Calculated properties

Experimentally, AgCNS (C2/c) has a band gap of 3.4 eV (powder, nanostructure, diffuse reflectance). Within HSE06 hybrid DFT, orthorhombic AgCNS (-3% biaxial strain in the (001) plane, other dimensions held) is found to have a theoretical bandgap of 3.54 eV.

In experiments on Ga0.25Al0.75N (alloy, P63mc), the band gap is 5.2 eV (film, doped, 295 K, photoluminescence). ordered Ga0.25Al0.75N (Amm2) (-1% uniaxial strain along [100]) was studied in HSE06 hybrid DFT, where its theoretical bandgap equals 4.35 eV.

Within HSE06 hybrid DFT, AlBP2 (P-4m2) (at 12 GPa) is found to have a theoretical bandgap of 1.09 eV.

V2N (Pnnm) was studied in DFT (PBEsol), where its theoretical bandgap equals 0.00 eV.

Cs3RbPb4Br12 (Pm) was studied in HSE06 hybrid DFT, where its theoretical bandgap equals 3.70 eV.

In the lab, BaSnO3 (Pm-3m) shows a band gap of 2.99 eV (cubic perovskite, single crystal, 297 K, indirect, optical transmission). Within RS-DDH, cubic barium metastannate (Pm-3m) is found to have a theoretical bandgap of 3.05 eV.

Ge3N2 (R-3m) was studied in DFT-LDA, where its theoretical bandgap equals 0.00 eV.

Within r2SCAN meta-GGA, TlCu2InCl6 (R-3) (at 4 GPa) is found to have a theoretical bandgap of 1.98 eV.

Within r2SCAN meta-GGA, TaWAu8 (Cmmm) is found to have a theoretical bandgap of 0.00 eV.

Within r2SCAN meta-GGA, Ba3Sc2ZrO9 (P-3m1) (+1.5% biaxial strain in the (11-20) plane) is found to have a theoretical bandgap of 0.00 eV.

MoAlB4 (P6/mmm) (-2.4% uniaxial strain along [1-100], other dimensions held) was studied in HSE06 hybrid DFT, where its theoretical bandgap equals 0.00 eV.

Within DFT (PBEsol), CaSnC4N4S4 (C2) (on the lattice of CaPbC4N4S4) is found to have a theoretical bandgap of 2.29 eV.

Hf3Sn (Pm-3m) was studied in HSE06 hybrid DFT, where its theoretical bandgap equals 0.00 eV.

Within LAK, K2Mg2Si2O7 (P-31m) is found to have a theoretical bandgap of 6.24 eV.

Experiment gives Ta2O5 (phase not stated) a band gap of 3.9 eV. ditantalum pentoxide (Pmmn) was studied in HSE06 hybrid DFT, where its theoretical bandgap equals 3.79 eV.

Within HSE06 hybrid DFT, Ta5Au (C2/m) is found to have a theoretical bandgap of 0.00 eV.